compound & space group & case & lab value & theory & compression modulus [GPa] \\
\hline
GaAl$_2$P$_3$ & P3m1 & - & - & GFN1-xTB (tight binding) & 64 \\
ordered Sc$_{0.125}$Ga$_{0.25}$Al$_{0.625}$N & P$\bar{4}$2m & - & - & PET-MAD-S 1.6 (machine-learned potential) & 190 \\
ScInGaN3 & P3m1 & - & - & PET-OMAD-S (machine-learned potential) & 194 \\
InBe$_4$Au$_3$ & R3 & - & - & MACE-MPA-0 (machine-learned potential) & 135 \\
L10 titanium aluminide & - & - & TiAl (γ, P4/mmm): bulk modulus = 111 GPa & GGA-PBEsol & 117 \\
MnRhSb6 & C2/m & - & - & PET-OMat-S (machine-learned potential) & 60 \\
MnFeCo$_3$Ni$_3$ & P4mm & - & - & MEAM (force field) & 190 \\
pyrite-type CdSe$_2$ & - & - & - & PET-MAD-S 1.6 (machine-learned potential) & 52 \\
ordered GeS$_{0.375}$Se$_{0.625}$ & C2/m & - & - & PET-OMat-S (machine-learned potential) & 57 \\
rock-salt niobium nitride & - & - & bulk modulus = 348 GPa & GGA-PBEsol & 338 \\
Sn$_3$Si$_2$GeS$_{12}$ & P1 & - & - & SevenNet-0 (machine-learned potential) & 21 \\
ordered In$_{0.125}$Ga$_{0.625}$Al$_{0.25}$As & Cm & - & - & PET-OMat-S+D3(BJ) (machine-learned potential) & 65 \\
Ba$_2$PbMoO$_6$ & P4/mmm & - & - & MACE-MPA-0 (machine-learned potential) & 96 \\
B2 NiSi & Pm-3m & - & NiSi (Pnma): bulk modulus = 165 GPa (powder, 300 K, synchrotron X-ray diffraction in a diamond anvil cell) & RPBE & 163 \\
Al3Nb3N8 & Pm & - & - & PET-OMat-S+D3(BJ) (machine-learned potential) & 135 \\
ordered In$_{0.8}$Ga$_{0.2}$Sb & I$\bar{4}$m2 & - & - & PET-OMAD-S (machine-learned potential) & 42 \\
SnPb & Fm$\bar{3}$m & - & - & GGA-PBEsol & 49 \\
CsCl-type ScAg & - & - & - & PET-OMAD-S (machine-learned potential) & 86 \\
InGa$_2$As$_3$ & Imm2 & - & - & PET-OMat-S (machine-learned potential) & 55 \\
Cr2SbCl & R-3m & - & - & PET-OMat-S (machine-learned potential) & 46 \\
GeSi7 & P-4m2 & - & - & r²SCAN & 95 \\
sodium lanthanum titanate (NaLaTi$_2$O$_6$) & Fm$\bar{3}$m & at 12 gigapascals & - & PET-MAD-S 1.6 (machine-learned potential) & 241 \\
CoAuSn$_8$ & C222 & - & - & SevenNet-0 (machine-learned potential) & 52 \\
cesium hexachlororhenate (Cs$_2$ReCl$_6$) & Fm$\bar{3}$m & - & - & RPBE & 9 \\
2H-silicon & - & - & Si (Fd-3m): bulk modulus = 97.83 GPa (single crystal, from elastic constants) & CHGNet 0.3.0 (machine-learned potential) & 84 \\
ScGa$_2$AlO$_6$ & R3 & in the unit cell of ScIn$_2$AlO$_6$ & - & SevenNet-l3i5 (machine-learned potential) & 113 \\
tantalum phosphide (TaP) & P$\bar{6}$m2 & - & TaP (I41md): bulk modulus = 225 GPa (synchrotron XRD in a diamond anvil cell) & GGA-PBEsol & 216 \\
HfWZr$_2$S$_8$ & C2/m & - & - & MACE-MPA-0 (machine-learned potential) & 41 \\
sodium hexafluoroarsenate (NaAsF$_6$) & Fm$\bar{3}$m & - & - & PET-OMAD-S (machine-learned potential) & 21 \\
Ag5CuSn2 & Pmm2 & - & - & SevenNet-l3i5 (machine-learned potential) & 83 \\
ordered Ge$_{0.7}$Si$_{0.3}$ & R3m & - & - & PET-OMat-S (machine-learned potential) & 65 \\
ThAu$_2$Al$_2$ & P4/nmm & - & - & GGA-PBEsol & 127 \\